Simulation summary

## zinc hexafluorotitanate (R$\bar{3}$, rhombohedral)
PBEsol results
heat of formation: -3.01 eV/atom

## Mg$_{2}$Cu$_{3}$S$_{4}$Te (R3m, rhombohedral), -3% uniaxial deformation along [0001]
r2SCAN results
density of states within about 0.2 eV of the Fermi energy: 0.701 states/eV per atom
energy difference ΔE with respect to the unstrained lattice: 5.470 meV/atom
uniaxial stress σ (positive in tension): -2.600 GPa

## VCrB$_{2}$ (Amm2, orthorhombic)
GAM results
atomic volume: 8.3 Å³/atom

## LiZrNO (P$\bar{6}$m2, hexagonal)
PET-MAD-S 1.6 (machine-learned potential) results
G$_{H}$: 69.20 GPa
E$_{VRH}$: 181.9 GPa
elastic stiffness constant C$_{11}$: 232.0 GPa
elastic stiffness constant C$_{12}$: 171.2 GPa
elastic stiffness constant C$_{13}$: 60.18 GPa
elastic stiffness constant C$_{33}$: 429.3 GPa

## RbKLi2Te2 (P4mm)
DD-r2SCANH results
theoretical lowest direct bandgap: 3.999 eV

## IrNiSi$_{2}$ (Pmn2$_{1}$, orthorhombic)
optB88-vdW results
heat of formation: -0.55 eV/atom

## zirconium germanate (Cmmm, orthorhombic)
PBEsol results
atomic volume: 11.1 Å³/atom
experiment: ZrGeO4 (I41/a): volume = 10.41 Å³/atom (diffraction)

## CsZnAs (P63/mmc)
vdW-DF-cx results
average electron effective mass: 0.05 mₑ